Simulation summary

MgCd3SSe3 (#156) | PBEsol | average volume per atom: 26.9 Å³/atom
BeMg2SeTe2 (#44), -2.4% biaxial strain parallel to (010) | PBEsol | average volume per atom: 26.1 Å³/atom
MoWS6 (#99) | r2SCAN | average volume per atom: 30.1 Å³/atom
CuNCO (#11) | r2SCAN+D3(BJ) | average volume per atom: 12.8 Å³/atom
Nb8Sn3AuC4 (#44), 3 GPa | HSE06 | average volume per atom: 15.2 Å³/atom
SiS (silicon monosulfide) (#12) | r2SCAN+rVV10 | average volume per atom: 23.7 Å³/atom
C38-type manganese aluminum germanide | PET-OMat-S (machine-learned potential) | average volume per atom: 14.9 Å³/atom [expt.: volume = 15.15 Å³/atom (diffraction)]
Mo8Cr (#139), +2% biaxial strain parallel to (001) | r2SCAN+rVV10 | average volume per atom: 15.5 Å³/atom
AgAuCdO2 (#15) | HSE06 | average volume per atom: 18.6 Å³/atom
Mn3Pt2Fe3 (#166) | PET-OMat-S (machine-learned potential) (remark: not the ground state) | average volume per atom: 13.4 Å³/atom
YPb3 (#221) | LAK | average volume per atom: 31.2 Å³/atom [expt.: volume = 28.05 Å³/atom (diffraction)]
Mg2Zr3O8 (C2/m) | SevenNet-l3i5 (machine-learned potential) | average volume per atom: 13.4 Å³/atom
Zr5Cu3 (P4/mmm) | BEEF-vdW | average volume per atom: 19.2 Å³/atom
C6H10S2 (#14), +1.5% biaxial strain parallel to (001) | HSE06+D3 | average volume per atom: 11.0 Å³/atom
Rh (rhodium) (#166), 6 GPa | GFN1-xTB (tight binding) | average volume per atom: 13.9 Å³/atom [expt.: Rh (Fm-3m) at ambient pressure: volume = 13.75 Å³/atom (diffraction)]
HP1-silicon disulfide, ε_[001] = -3.6%, uniaxial | r2SCAN+D3(BJ) | average volume per atom: 22.4 Å³/atom [expt.: unstrained SiS2 (I-42d): volume = 21.34 Å³/atom (diffraction)]
TaHf7N4 (P3m1), +1.6% biaxial strain in the (0001) plane | HSE06 | average volume per atom: 15.6 Å³/atom
CsHg (#2) | r2SCAN+rVV10+SOC | average volume per atom: 44.5 Å³/atom
Lu3O8 (#189) | SevenNet-0 (machine-learned potential) | average volume per atom: 15.9 Å³/atom
HfZrTiN3 (#8) | PET-MAD-S 1.6 (machine-learned potential) | average volume per atom: 11.1 Å³/atom
ZnO (P3m1) | PET-MAD-S 1.6 (machine-learned potential) | average volume per atom: 11.8 Å³/atom [expt.: ZnO (P63mc): volume = 11.90 Å³/atom (293 K, diffraction)]
Ga6AlN3As4 (#160) | r2SCAN | average volume per atom: 17.6 Å³/atom
Pb4SbAsBr2 (I-4m2), +1.5% biaxial strain in the (001) plane | PBEsol | average volume per atom: 31.9 Å³/atom
TiHfN2 (R-3m), at 8 GPa | r2SCAN | average volume per atom: 10.3 Å³/atom